Within DFT-HSE06, AlB2-type hafnium diboride [P6/mmm] (under uniaxial strain of +1% in the [1-100] direction) (remark: without LO-TO splitting) is found to have a highest phonon wavenumber at q = 0 (without LO–TO splitting) of 828 cm^-1.
Within PET-MAD-S 1.6 (machine-learned potential), monoclinic CuPb2As3 [Cc] ((010)-plane biaxial strain: +3%) (remark: without LO-TO splitting) is found to have a highest phonon wavenumber at q = 0 (without LO–TO splitting) of 225 cm^-1.
Within DFT-r2SCAN, tetragonal Hg2SeTe [I-42d] (keeping the Cd2SeTe lattice) (remark: without LO-TO splitting) is found to have a highest phonon wavenumber at q = 0 (without LO–TO splitting) of 167 cm^-1.
Within DFT-HSE06, MnP-type palladium monosilicide [Pnma] (ε_biax = -3.6% in the (100) plane, all other strains zero) (remark: without LO-TO splitting) is found to have a highest phonon wavenumber at q = 0 (without LO–TO splitting) of 430 cm^-1.
Within DFT-PBEsol, tetragonal BaPdPbSi2 [I4mm] (remark: without LO-TO splitting) is found to have a highest phonon wavenumber at q = 0 (without LO–TO splitting) of 272 cm^-1.
Within SevenNet-0 (machine-learned potential), cubic Sr2RuBO6 [Fm-3m] (remark: not the ground state; without LO-TO splitting) is found to have a highest phonon wavenumber at q = 0 (without LO–TO splitting) of 799 cm^-1.
cubic Ni2AuAg [Fm-3m] was studied in DFT-r2SCAN (remark: without LO-TO splitting), where its highest phonon wavenumber at q = 0 (without LO–TO splitting) equals 211 cm^-1.
tetragonal Sn3GeO8 [P-4m2] (P = 10 GPa) was studied in DFT-r2SCAN (remark: without LO-TO splitting), where its highest phonon wavenumber at q = 0 (without LO–TO splitting) equals 855 cm^-1.
Within MACE-MPA-0 (machine-learned potential), tetragonal PbHg4Se4Te [I-4m2] (remark: without LO-TO splitting) is found to have a highest phonon wavenumber at q = 0 (without LO–TO splitting) of 146 cm^-1.
tetragonal LaYGa2 [P4/mmm] was studied in HISS (remark: without LO-TO splitting), where its highest phonon wavenumber at q = 0 (without LO–TO splitting) equals 159 cm^-1.
Within r²SCAN+D3(BJ), trigonal Hf2SnSSe5 [P3m1] (under uniaxial strain of +1.6% in the [11-20] direction) (remark: without LO-TO splitting) is found to have a highest phonon wavenumber at q = 0 (without LO–TO splitting) of 297 cm^-1.
cubic spinel zinc gallate (under uniaxial strain of -1% in the [111] direction) was studied in DFT-PBEsol (remark: without LO-TO splitting), where its highest phonon wavenumber at q = 0 (without LO–TO splitting) equals 687 cm^-1. As measured, unstrained ZnGa2O4 (Fd-3m) has a highest zone-centre phonon of 706 cm⁻¹ (powder, Raman).
tetragonal LaHg3Al [I4mm] ((001)-plane biaxial strain: -0.5%) was studied in DFT-PBEsol (remark: without LO-TO splitting), where its highest phonon wavenumber at q = 0 (without LO–TO splitting) equals 310 cm^-1.
Within DFT-r2SCAN, orthorhombic RbO2Cl [Cmcm] (remark: without LO-TO splitting) is found to have a highest phonon wavenumber at q = 0 (without LO–TO splitting) of 829 cm^-1.
Within DFT-r2SCAN, rhombohedral bismuth scandate [R3c] (remark: without LO-TO splitting) is found to have a highest phonon wavenumber at q = 0 (without LO–TO splitting) of 668 cm^-1.
Within PET-OMAD-S (machine-learned potential), tetragonal RuPt2Au [P4/mmm] (remark: without LO-TO splitting) is found to have a highest phonon wavenumber at q = 0 (without LO–TO splitting) of 225 cm^-1.